K2AgLuCl6 in Fm-3m | HSE | calculated Eg 5.00 eV
ordered In0.75Ga0.25Se in No. 156, (10-10) in-plane biaxial strain of -1% | HSE06@PBE | calculated Eg 0.85 eV
CdZnF4 in Cmmm | HSE06@PBE | calculated Eg 5.32 eV
CuInSSe in No. 24, (001) in-plane biaxial strain of -1.5% | DFT-LDA | calculated Eg 0.00 eV [experiment: unstrained CuInSSe (alloy, I-42d): band gap 1.2 eV]
ZrSnO4 in No. 65 | HSE | calculated Eg 3.87 eV
trigonal selenium | LAK | calculated Eg 1.32 eV [experiment: band gap 1.84 eV (gray, helical chains)]
ordered Sn0.5Ge0.5Si2N4 in No. 6, [100] axis strained uniaxially by +2.4% | HSE06@PBE | calculated Eg 3.95 eV
orthorhombic tridymite (silica) in No. 20 | TPSS | calculated Eg 5.81 eV [experiment: SiO2 (phase not stated): band gap 9.0 eV (300 K)]
hexagonal lanthanum oxysulfide | GW (G0W0@PBE) | calculated Eg 4.48 eV
Cd4Be2S3Se3 in P3m1 | HSE | calculated Eg 2.02 eV
LaBi3O8 in No. 8, (100) in-plane biaxial strain of +3% | mBJ | calculated Eg 1.44 eV
NbHf2MoC4 in No. 35, constrained to the NbW2MoC4 lattice | GGA-PBEsol | calculated Eg 0.00 eV
ordered Hf0.5Zr0.5O in No. 150 | LAK | calculated Eg 0.00 eV
Ru4Ge3C in No. 146, [0001] axis strained uniaxially by +1% | HSE06@PBE (remark: doubtful: the step to a band edge, which was taken from another method's bands, may not hold here) | calculated Eg 0.41 eV
SnSiGeO6 in P1, -4.5% biaxial strain in the (001) plane, other dimensions held | rev-vdW-DF2 | calculated Eg 3.06 eV
ordered Cd0.5Zn0.5Se in No. 186 | GGA-PBEsol | calculated Eg 0.62 eV [experiment: Cd0.5Zn0.5Se (alloy, F-43m): band gap 2.1 eV (experimental value quoted from Adachi's 2009 compilation)]